Computed values

Crystal, Symmetry, System, Theory, Remark, Result
LiAlSi2C3, Cmc21, carriers: holes, a thermal average over PBEsol's bands (fitted to HSE06's), -, holes' conductivity mass on HSE06's bands 0.551 mₑ
Sr2AlRhO6, Fm-3m, -, DFT (PBEsol), -, formation energy -2.3 eV/atom
Na2In2Bi2Sb5As, "P21/m, no. 11", "temperature: 600, bands: hse06, carriers: electrons, doping: 19", "AMSET without the carriers' screening of phonons (r2SCAN's bands fitted to HSE06's, with spin-orbit coupling)", -, Seebeck coefficient with 10¹⁹ electrons per cm³ at 600 K by AMSET -387 μV/K
BaSrScGaO5, Cc, -, DD-RSH-CAM with spin-orbit coupling, -, calculated excess of the least direct gap over the band gap by DD-RSH-CAM 0.00 eV
MgNb2Co3Sb3, "Imm2, no. 44", temperature: 300, r2SCAN meta-GGA, -, lattice thermal conductivity along c at 300 K by the Boltzmann equation in r2SCAN 14.78 W/(m K)
Nb5MoGa2, "P-4m2, no. 115", -, r2SCAN meta-GGA, -, shear modulus 52 GPa; Young's modulus 141 GPa
BaO3, "Aea2, no. 41", -, DD-RSH-CAM with spin-orbit coupling, -, calculated excess of the least direct gap over the band gap by DD-RSH-CAM 0.00 eV
InCTe, P-6m2, temperature: 300, r2SCAN+rVV10, -, share of the heat-carrying phonons' scattering that is by four-phonon collisions at 300 K by the Boltzmann equation in r2SCAN 6.0 %; free path beyond which half of the heat is carried at 300 K by the Boltzmann equation in r2SCAN 155.8 nm
SrLaY3Ge3O13, "P63, no. 173", -, HSE06 hybrid DFT, -, calculated band gap 5.4 eV
LiZn2Sb, "Fm-3m, no. 225", -, r2SCAN meta-GGA, -, volume 19 Å³/atom
Gd2HfO5, "Cmcm, no. 63", -, r2SCAN meta-GGA, -, formation energy -3.7 eV/atom
CsKI2, P4/nmm, -, r2SCAN+rVV10, -, shear modulus 5 GPa; Young's modulus 14 GPa
Sc4ZrAu5, P4/m, -, r2SCAN meta-GGA, -, magnetic moment 0.0 μB/atom
Sc3SeS2, P-3m1, -, r2SCAN meta-GGA, -, formation energy -2.0 eV/atom
Mg3Nb2O8, "P2/c, no. 13", -, PBE0, -, static dielectric constant 20
Li6BeO4, P42/nmc, -, r2SCAN meta-GGA, -, shear modulus 85 GPa; Young's modulus 199 GPa
Fe3Co3Al4Si2, Imm2, -, DFT (PBEsol), -, volume 11 Å³/atom
SrOs3PtSb12(13-41) surface, "R-3, no. 148", -, r2SCAN meta-GGA, may be polar, surface energy 1.1 J/m2
Li2BeSnTe4, "I-4, no. 82", -, r2SCAN+rVV10, -, calculated least direct gap 1.78 eV
cesium tetrabromogallate(010) surface, "Pna21, no. 33", -, r2SCAN meta-GGA, -, ionization potential 7.3 eV
PaOs2, "P63/mmc, no. 194", -, r2SCAN meta-GGA, -, magnetic moment 0.0 μB/atom
BaAlGe, "P63/mmc, no. 194", -, r2SCAN meta-GGA, -, shear modulus 38 GPa; Young's modulus 91 GPa
ScZrTc4, "P63mc, no. 186", spin-orbit: if heavy, anisotropic Eliashberg theory in r2SCAN, -, "superconducting temperature by anisotropic Eliashberg theory in r2SCAN, with any correction for spin-orbit coupling 14.3 K"
Li2InAl, Pmma, pH: 7, "a Pourbaix diagram (r2SCAN, with tabulated energies of ions and oxides)", -, "driving force to decompose in water at pH 7 and 0 V 2.53 eV per atom; share of its atoms other than O and H that dissolve or leave as gas at pH 7 and 0 V 50 %; volume of the solids with oxygen that it turns into at pH 7 and 0 V, over its own 1.6"
Sb2Se2S, "Pnma, no. 62", "temperature: 900, bands: hse06, carriers: electrons, doping: 19", "strained cells' levels (r2SCAN, without spin-orbit coupling)", -, electrons' deformation potential 2.6 eV
pyrite-type NiS2, Pa-3, -, Boltzmann equation in r2SCAN, -, "share of the lattice thermal conductivity that is tunnelling between modes at 300 K by the Boltzmann equation in r2SCAN 1.58 %; mean width of the phonons, as a share of their frequency, in r2SCAN at 300 K 0.9 %"
Sn2Ge3Te3SeS, "R3m, no. 160", -, r2SCAN+rVV10, -, volume 27 Å³/atom
Si2CS2, "I-4m2, no. 119", temperature: 300, r2SCAN+rVV10, -, mean lattice thermal conductivity with one isotope of each element at 300 K by the Boltzmann equation in r2SCAN 105.39 W/(m K); share of the heat-carrying phonons' scattering that is by four-phonon collisions at 300 K by the Boltzmann equation in r2SCAN 4.7 %; free path beyond which half of the heat is carried at 300 K by the Boltzmann equation in r2SCAN 162.8 nm
GdZn3P3, "P63/mmc, no. 194", -, r2SCAN meta-GGA, -, density 5.42 g/cm³; energy above competing phases -26 meV/atom
LiBTe2, "I-42d, no. 122", -, DD-r2SCANH with spin-orbit coupling, -, excess of the least direct gap over the band gap by DD-r2SCANH 0.00 eV
nickel(II) dichromate, "P-1, no. 2", -, r2SCAN+U, -, calculated band gap 2.5 eV
NiPtO4, "P4122, no. 91", -, r2SCAN+U, -, formation energy -0.7 eV/atom